Computed values

GeLi₂Te₃ in Imm2, no. 44 was studied in HSE06, where its calculated band gap equals 0.62 eV. Within SevenNet-0 (machine-learned potential), In₂SSn in Fdd2, no. 43 is found to have a volume of 32.4 Å³/atom. Sr2RhCdN in P4/mmm (+2% uniaxial strain along [001]) was studied in r²SCAN, where its density of states within about 0.2 eV of the Fermi level equals 0.385 states/eV per atom, its energy relative to the unstrained cell equals 5.972 meV/atom and its uniaxial stress, positive in tension equals 4.182 GPa. Within BLYP, MgZn5S4Se2 in P3m1 (at 3 GPa) is found to have a calculated smallest direct gap of 1.755 eV. Within GGA-PBEsol, In₄PdPt₃ in Im3̄m, no. 229 (uniaxial strain ∥ [110]: +1.5%) is found to have a volume of 17.4 Å³/atom. Within HSE06, Al₅As₂NSb₂ in R3m, no. 160 is found to have a calculated band gap of 0.00 eV. Within OFR2, C₂Lu₃ in P3̄m1, no. 164 is found to have an energy of formation of -0.53 eV/atom. ScInGa2N4 in P4/mmm was studied in SCAN, where its volume equals 10.9 Å³/atom. Ba2CdO3 in I4/mmm was studied in TASK, where its mean electron mass equals 0.50 m_e. Within r²SCAN, Ag₃Cs₂KO₆ in C2/m, no. 12 is found to have a mean distance from the Cs site to its 10 nearest neighbours of 3.087 Å. MoNi3 in R-3m was studied in MACE-MPA-0 (machine-learned potential), where its volume equals 12.2 Å³/atom. Experiment gives MoNi3 (Pmmn) a volume of 11.90 Å³/atom (diffraction). C₁₈H₁₀Cl₂O₂S₂ in P1̄, no. 2 (at p = 3 GPa) was studied in r²SCAN+D3(BJ), where its hole mass (harmonic mean over directions) equals 3.040 m_e.